Calculated properties

scheelite-type hafnium germanate, V<sub>Ge</sub><sup>0</sup>, calculated in a cell of 24 atoms by HSE06@PBE -> theoretical widest DOS gap near the Fermi level E<sub>F</sub> 3.421 eV, theoretical electronic gap between occupied and empty levels 2.041 eV, net spin magnetization integrated over the cell 4 μB, highest spin moment of any atom 0.430 μB
TiGeSi (space group C2/c), (001) surface, 8.7 Å film by RPBE -> vacuum work function 3.68 eV
fluorite-type Sn<sub>2</sub>Pt (space group Fm-3m), (111) slab, 11.3 Å slab by PBEsol -> density of states within about 0.2 eV of the Fermi energy 0.420 states/eV per atom
MgY<sub>2</sub>C<sub>2</sub> (magnesium yttrium carbide) (space group P-6m2), (11-20) slab, 7.5 Å slab by LDA -> ionisation energy 3.12 eV
HfWN<sub>2</sub> (hafnium tungsten nitride) (space group P-6m2), (11-20) slab, 5.9 Å slab by PBEsol -> vacuum work function 2.55 eV
ThSb (space group Fm-3m) by MACE-MPA-0 (machine-learned potential) -> ΔH<sub>f</sub> -0.91 eV per atom
Cd2ZnCl6 (space group C2/m) by PET-OMAD-S+D3(BJ) (machine-learned potential) (remark: without LO-TO splitting) -> highest-frequency Γ mode without LO–TO splitting 246 cm^-1
Zn<sub>3</sub>CdS<sub>2</sub>Se<sub>2</sub> (space group P3m1) by PBE -> lattice constant a 4.015 angstrom, c 13.32 angstrom, density 4.740 g/cm^3, mean nearest-neighbor separation 2.441 angstrom, shortest nearest-neighbor distance 2.364 angstrom
3C-silicon carbide, (110) slab, 4.6 Å layer with hydrogen surface passivation by PBEsol -> theoretical bandgap 2.54 eV; vs experiment: bulk SiC (3C, F-43m): band gap = 2.2 eV (bulk)
Cu<sub>2</sub>InAlO<sub>4</sub> (copper indium aluminum oxide) (space group C2/m) by PBE -> CBM effective mass 0.50 m_e
zirconia (space group P4<sub>2</sub>/nmc), V<sub>Zr</sub><sup>0</sup>, in the oxygen-rich limit, using a cell of 24 atoms by PBEsol -> formation energy 6.08 eV
PtPdSTe (space group R3m), two-dimensional structure, 1L by rev-vdW-DF2 -> ΔH<sub>f</sub> -0.12 eV per atom
3R-silver indium oxide, Zn<sub>Ag</sub>, 1 of 7 replaced by PET-MAD-S 1.6 (machine-learned potential) -> substitution energy E<sub>sub</sub> -0.74 eV
antimony arsenide (space group R3m), (11-20) slab, 10.1 Å slab by r²SCAN+D4 -> EA 4.57 eV
SiSn (space group Pmma) by PBE+D3(BJ)+SOC (remark: doubtful: it includes the strain energy of another functional's geometry) -> ΔH<sub>f</sub> 0.17 eV per atom
hcp cobalt (space group P6<sub>3</sub>/mmc), (0001) slab, 18.1 Å slab by LDA -> vacuum work function 5.02 eV; vs experiment: work function = 5.2 eV (single crystal, (0001) face, angle-resolved photoemission)
SnSi<sub>3</sub> (tin silicide) (space group Fmm2) by GFN1-xTB (tight binding) -> volume 25.4 A^3/atom
YInV2O8 (space group I-4) by PBEsol -> ΔH<sub>f</sub> -2.58 eV per atom
hexagonal-diamond germanium (space group P6<sub>3</sub>/mmc) by r²SCAN -> volume 22.8 A^3/atom; vs experiment: Ge (Fd-3m): volume = 22.64 Å³/atom (298 K, diffraction)
C<sub>5</sub>Si (space group P3m1), +0.75% in-plane biaxial strain, (0001)-oriented (pseudocubic {111}) by GFN1-xTB (tight binding) -> theoretical widest DOS gap near the Fermi level E<sub>F</sub> 1.898 eV, theoretical electronic gap between occupied and empty levels 1.898 eV
Co<sub>5</sub>Pd intermetallic (space group R32) by PBEsol -> density of states within about 0.4 eV of the Fermi energy 0.945 states/eV per atom, degree of spin polarisation around E<sub>F</sub> -60.80 %, highest spin moment of any atom 1.694 μB
NbSiC<sub>2</sub> (space group P3m1) by r²SCAN+D3(BJ)-ATM -> density of states within about 0.4 eV of the Fermi energy 0.251 states/eV per atom
rock-salt TiN (space group Fm-3m), (001) surface, 10.5 Å film by PBE (remark: doubtful: it includes the strain energy of another functional's geometry) -> surface energy γ 1.14 J m⁻²
CoNi<sub>2</sub>Si<sub>6</sub> (cobalt nickel silicide) (space group P-3m1), (11-20) slab, 3.8 Å slab by PBE -> vacuum work function 4.60 eV